Simulation summary

Ge₂Si in I4̄m2 was studied in vdW-DF-cx, where its cell volume per atom equals 23 Å³/atom.
MnFe₂Ni₃ in P2/m (+3% biaxial strain in the (001) plane) was studied in DFT (PBE), where its net magnetization equals 1.8 μ_B/atom.
Within DFT (PBE), L12 Fe3Pt in Pm-3m is found to have a net magnetization of 2.1 μ_B/atom. In the lab, it shows a saturation moment per atom of 2.15 μB.
ScGa2N3 in P3m1 was studied in DFT (PBE), where its calculated minimum direct band gap equals 1.987 eV.